First-principles data

rock-salt scandium nitride; r2SCAN meta-GGA; incompressibility 215 GPa [experiment: bulk modulus = 221 GPa (powder, synchrotron XRD in a diamond anvil cell to 53.9 GPa)]
rhombohedral Sn2PbSi (space group R3m, #160); MACE-MPA-0 (machine-learned potential); min. optical phonon freq. at Γ (imag. as negative) 29.62 cm⁻¹
Cd2Pb2S3Se (space group P3m1); GGA-PBEsol; heat of formation -0.45 eV/atom
cubic LiPtAl2 (space group Fm-3m, #225); PET-OMAD-S (machine-learned potential); average volume per atom 13.8 Å^3/atom [experiment: volume = 13.44 Å³/atom (diffraction)]
fluorite-type cobalt disilicide (space group Fm-3m, #225); AM05; average volume per atom 12.5 Å^3/atom [experiment: volume = 12.87 Å³/atom (diffraction)]
rock-salt YAs (space group Fm-3m); AM05; average volume per atom 23.9 Å^3/atom [experiment: volume = 24.21 Å³/atom (diffraction)]
tetragonal Be3ZnO4 (space group I-42m, #121), (001) in-plane biaxial strain of +1.5%, no out-of-plane cell relaxation; GGA-PBEsol; strain energy 4.463 meV/atom; average in-plane normal stress (+ tensile, − compressive) 6.267 GPa
orthorhombic In3GaPSb3 (space group Pmm2, #25), +1.2% uniaxial strain parallel to [001]; r2SCAN+rVV10; strain energy 0.559 meV/atom; σ (uniaxial, tension positive) 0.500 GPa
monoclinic Pd2Ni6GeSi3 (space group Pm, #6); GGA-PBEsol; mass density 8.496 g/cm3; average nearest-neighbor distance 2.315 Å; lattice parameter a 5.278 Å; cell length b 3.732 Å; c lattice constant 7.163 Å; lattice angle β of the conventional cell 90.57 deg
ZrSnS2Se2, 2D sheet, strained +2% along both in-plane axes; GGA-PBEsol; E_vac − E_CBM 6.24 eV
cubic nickel(II) oxide (space group Fm-3m, #225); MACE-MPA-0 (machine-learned potential); Hill shear modulus 116.8 GPa; E_VRH 293.0 GPa; elastic constant C11 354.6 GPa; elastic constant C12 121.3 GPa; elastic constant C44 116.8 GPa; Poisson's ratio (Hill) 0.255 [experiment: shear modulus = 84 GPa (298 K, fully dense), Young's modulus = 220 GPa (298 K, fully dense), C11 = 271 GPa (298 K, ultrasonic), C12 = 125 GPa (NaCl-type, 296 K), C44 = 105 GPa (NaCl-type, 296 K), Poisson's ratio = 0.28 (single crystal, 298 K)]
FeSi-type OsSi (space group P213); PBE+SOC; computed min. direct gap 0.256 eV [experiment: band gap = 0.34 eV (cubic)]
trigonal In2PSb (space group P3m1, #156); MACE-MPA-0 (machine-learned potential) (remark: without LO-TO splitting); maximum zone-center phonon frequency (no LO-TO splitting) 283 cm⁻¹
D022 VPd3; GGA-PBE (remark: not the ground state); mass density 10.48 g/cm3; average nearest-neighbor distance 2.737 Å; lattice parameter a 3.871 Å; c lattice constant 7.830 Å; average Pd-site bond length (12 nearest neighbors) 2.748 Å [experiment: a = 3.847, c = 7.753 Å (D022)]
trigonal GeSi2 (space group P-3m1, #164), -2% (0001) biaxial strain; GW (G₀W₀@PBE); computed band gap 0.83 eV
monoclinic strontium carbide, uniaxial ε_[001] = -3%, ε⊥ = 0; GGA-PBE; static dielectric constant ε0 9.0
trigonal GaScN2 (space group P3m1, #156); GGA-PBEsol; static dielectric constant ε0 12.9
AuCd (space group P63/mmc); PET-OMAD-S (machine-learned potential); average volume per atom 21.6 Å^3/atom [experiment: AuCd (Pm-3m): volume = 18.30 Å³/atom (diffraction)]
Ba2SnTiO6 (space group P4/mmm), started as Pmm2; MACE-MPA-0 (machine-learned potential); total energy with respect to the P4/mmm structure 0.00 meV/atom
zinc-blende cadmium sulphide (space group F-43m, #216); GGA-PBE; average volume per atom 26.2 Å^3/atom [experiment: volume = 24.81 Å³/atom (diffraction)]
monoclinic W4As3Te2I3 (space group Pm, #6), lattice parameters set to W4As3Te2Br3 values; r2SCAN+rVV10; density of states within about 0.4 eV of the Fermi energy 0.458 states/eV per atom
orthorhombic tantalum(V) nitride (space group Imm2, #44), (001) in-plane biaxial strain of +3%, no out-of-plane cell relaxation; GLLB-SC; average electron effective mass 2.00 m_0
tetragonal BaSrZrTiO6 (space group I-4, #82); GGA-PBEsol; lattice parameter a 5.700 Å; c lattice constant 8.117 Å; mass density 5.793 g/cm3; average nearest-neighbor distance 2.131 Å
tetragonal Sn3Ge (space group P-4m2, #115), -1.6% (001) biaxial strain; PET-OMAD-S (machine-learned potential) (remark: without LO-TO splitting); maximum zone-center phonon frequency (no LO-TO splitting) 213 cm⁻¹